ZrLa$_{4}$N$_{5}$ [I4/m, #87] by PET-OMAD-S (machine-learned potential) -> K$_{0}$ 143 GPa
NiCo$_{4}$ [Immm, #71], -1.6% biaxial strain in the (100) plane by EAM (force field) -> mean atomic volume 11.4 Å³ per atom
Sn$_{2}$Pt$_{3}$NiLa$_{4}$ [Cm, #8], +2% biaxial strain in the (010) plane, other dimensions held by r2SCAN+rVV10 -> N(E) within ~0.2 eV of E$_{F}$ 0.665 states/eV per atom
NiAs-type PtSn [P63/mmc], +3.6% shear strain between [11-20] and [1-100] by SCAN -> N(E) within ~0.2 eV of E$_{F}$ 0.344 states/eV per atom, average Fermi velocity 10.31 10⁵ m/s
Na3LiGa4C4 [P-6m2] by hybrid DFT (HSE06) -> E$_{f}$ 0.36 eV/atom
Cr$_{2}$Te$_{2}$ClI [Pmm2, #25], on the lattice of Cr2Se2ClI by TM -> calculated E$_{gap}$ 0.00 eV
C$_{10}$H$_{8}$BrN$_{3}$O$_{2}$ [P2$_{1}$/m, #11], -1% biaxial strain in the (001) plane by PET-OMAD-S+D3(BJ) (machine-learned potential) -> mean atomic volume 10.1 Å³ per atom [experiment: unstrained C10H8BrN3O2 (P21/m): volume = 11.25 Å³/atom (295 K, diffraction)]
GaSc$_{2}$F$_{9}$ [P-3m1, #164] by DFT (PBEsol) -> mean atomic volume 15.3 Å³ per atom
Cu2ZnSnS4 [Fmm2] by DFT-LDA -> calculated E$_{gap}$ 0.00 eV
YSc$_{3}$N$_{2}$ [P6$_{3}$/mmc, #194], at 2 GPa by PET-OMat-S (machine-learned potential) -> mean atomic volume 16.6 Å³ per atom
Hg$_{6}$Mg$_{2}$Sr [Immm, #71] by HSE03 -> N(E) within ~0.2 eV of E$_{F}$ 0.320 states/eV per atom
Hf4TeSe3 [C2] by optB86b-vdW -> calculated E$_{gap}$ 0.00 eV